First-principles data

* PbBr2 (space group P6_3mc): rev-vdW-DF2 cell volume per atom 35.4 Å3/atom [experiment: PbBr2 (Pnma): volume = 30.34 Å³/atom (diffraction)]
* MoHfN2 (space group P-6m2): r2SCAN cell volume per atom 12.6 Å3/atom
* Hf2CN (space group R-3m): PET-OMAD-S (machine-learned potential) cell volume per atom 11.8 Å3/atom
* Zn (space group Cmcm): PET-MAD-S 1.6 (machine-learned potential) (remark: doubtful: it relaxed to a cell whose proportions differ from the given one's by over 8%) cell volume per atom 15.1 Å3/atom [experiment: Zn (P63/mmc): volume = 15.21 Å³/atom (diffraction)]
* AlInP2 (space group Cm): PBEsol cell volume per atom 22.7 Å3/atom
* GaGeTe (space group R-3m): SevenNet-0+D3(BJ) (machine-learned potential) cell volume per atom 28.1 Å3/atom
* AlV2C MAX phase (space group P6_3/mmc): PBEsol cell volume per atom 11.7 Å3/atom
* tetragonal ZrSrO3: r2SCAN cell volume per atom 13.9 Å3/atom [experiment: ZrSrO3 (Pnma): volume = 13.79 Å³/atom (diffraction)]